DFT results

Crystal & Space group & System & Functional & Remark & Result & experiment \\
\hline
TeSe & #123 & (110) facet, 17.2-Å-thick slab & PET-OMat-S (machine-learned potential) & - & surface energy 0.05 J/m² & - \\
4H-cadmium diiodide & #186 & point defect S_I (site 1 of 2), on 1 of 16 sublattice sites & PBE+D3(BJ) & - & substitution energy 1.94 eV & - \\
TiPtSi2 & Pmn21 & - & PET-OMat-S (machine-learned potential) & without LO-TO splitting & highest zone-center phonon 361 cm⁻¹ & - \\
AgRbCsSbCl6 & #216 & - & DFT (PBEsol) & - & formation energy -1.32 eV per atom & - \\
WN & P63/mmc & (10-10) surface, 7.3 Å film & DFT (PBEsol) & - & mean distance to the nearest neighbour 2.122 Å; distance between the film's outermost nuclei 6.188 Å; shortest distance between two atoms 2.098 Å & - \\
TiSnTe4 & Imma & (110) surface, 8.5 Å film & AM05 & - & density of states within about 0.2 eV of the Fermi level 0.390 states/eV per atom & - \\
rock-salt tantalum(IV) carbide & #225 & (001) facet, 8.9-Å-thick slab & DFT (PBE) & - & work function 3.46 eV & work function 4.3 eV ((001) face, experiment quoted from Aizawa) \\
Bi3SbSe6 & - & nanosheet & DFT (PBEsol) & - & calculated widest gap near the Fermi level 0.661 eV; calculated gap between filled and empty levels 0.661 eV & - \\